First-principles data

An atomically thin sheet of α-tin selenide (1 layer) was studied in HSE06, where its ionisation energy equals 4.6 eV. In experiments on SnSe (orthorhombic (GeS-type, Pnma)), the ionisation energy is 4.92 eV ((100) face, XPS secondary cut-off).
GaInSc4Y6N12 in C2/m, no. 12 was studied in rev-vdW-DF2 (remark: doubtful: it includes the strain energy of another functional's geometry), where its energy relative to the composition-weighted average of Y3Sc2InN6 and Y3Sc2GaN6 in their P2/m forms equals 0.927 meV atom⁻¹.